With r²SCAN, we obtain for perovskite SrBiO3 a volumetric mass density of 7.38 g cm⁻³, an energy relative to competing phases of -4 meV per atom and an E_coh per atom of 4.49 eV per atom. Calculations on the (1 1 -1) facet of Fe13Co2 (C2/m) with r²SCAN yield a surface energy per unit area of 2.68 J/m^2. With r²SCAN, we obtain for the (10-17) facet of MgCdTi2O6 (R3) a surface energy per unit area of 1.05 J/m^2. Calculations on MnNi6Al (Fm-3m) with r²SCAN yield a bulk modulus B_0 of 192 GPa. With r²SCAN, we obtain for SrCuSeF (P4/nmm) a net spin moment of 0.00 μ_B/atom. Calculations on BaNi2Ga5 (Immm) with r²SCAN yield a formation energy from the elements of -0.45 eV per atom. With r²SCAN, we obtain for Fe3Pt (Fm-3m) a bulk modulus B_0 of 199 GPa. With r²SCAN, we obtain for NiVO4 (C2/m) a modulus of elasticity in shear of 59 GPa and a Young's modulus of 156 GPa. Calculations on ZnCrO(PO4) (C2/c) with r²SCAN+U yield a max. atomic moment of 2.35 Bohr magnetons, a magnetisation μ_0M of 0.00 T and a magnetic energy difference ΔE = E_other − E_FM (lowest-energy other order) of -19 meV per magnetic atom. Calculations on MnFe4Ga (P3m1) (double counting: fixed, bands: pbesol, kelvin: 600) with PBEsol+DMFT at 600 K with a fixed double counting yield a DMFT magnetic-ion character of the band-edge states (lesser of the two edge values, 0 if there is no gap or a broad band defines it) of 0.00 % and a DMFT lasting moment m averaged over the Fe sites of 1.44 Bohr magnetons. Calculations on the (1 0 5) facet of CaNi2GeSb (I4mm) (ISPIN = 1) with r²SCAN yield a surface energy per unit area of 0.84 J/m^2. With r²SCAN+DMFT at 600 K with a fixed double counting, we obtain for LiFe6Ge4 (R-3m) a DMFT magnetic-ion character of the band-edge states (lesser of the two edge values, 0 if there is no gap or a broad band defines it) of 0.00 % and a DMFT lasting moment m averaged over the Fe sites of 1.40 Bohr magnetons. With r²SCAN, we obtain for YMg2Fe9 (R-3m) a formation energy from the elements of 0.08 eV per atom. With r²SCAN+U, we obtain for PbSb2O6-type MnSb2O6 a net spin moment of 0.00 μ_B/atom. Measurements on MnSb2O6 (P-31m) find a saturation moment per atom of 0.5444 μB (powder, in a saturating field, 2.4 K, pulsed-field magnetisation up to 25 T). With r²SCAN, we obtain for Ca3C3Br2 (Cmcm) a net spin moment of 0.00 μ_B/atom. Calculations on LiCa3RuO6 (R-3c) with HSE yield a calculated direct gap E_g^dir of 2.85 eV. With the RPA on the spins' coupling (on r²SCAN+U's orbitals), we obtain for SrV2O5 (Pmmn) a RPA energy difference ΔE = E(AFM) − E(FM) of -16 meV per magnetic atom and a RPA cation–anion–cation exchange constant of -15.8 meV. Calculations on ZnAlSbTe (R3m) with HSE06, with r²SCAN's spin-orbit correction yield a calculated cell absorber E_g of 1.83 eV. Calculations on Zn3Al2Te6 (R3) with the Wannier-Mott model (on r²SCAN's masses and permittivity) (remark: by the Wannier-Mott model) yield a calculated exciton binding energy included in the optical gap of 0.05 eV. Calculations on PbCl2-type BaBrCl (Pnma) with r²SCAN+rVV10 yield a formation energy from the elements of -2.75 eV per atom. With r²SCAN, we obtain for Fe3Au (P4/mmm) a formation energy from the elements of 0.07 eV per atom. Calculations on Ca2PtSi2 (Immm) with r²SCAN yield a volumetric mass density of 5.45 g cm⁻³, an energy relative to competing phases of 45 meV per atom, an E_coh per atom of 4.68 eV per atom and an electronic density of states at the Fermi level N(E_F) of 0.42 per eV per atom. Calculations on ordered Mg0.75Zn0.25S (P-43m) with r²SCAN+rVV10 yield a modulus of elasticity in shear of 23 GPa and a Young's modulus of 62 GPa. Calculations on Ta2CoB2 (Immm) with r²SCAN yield a calculated energy band gap of 0.00 eV.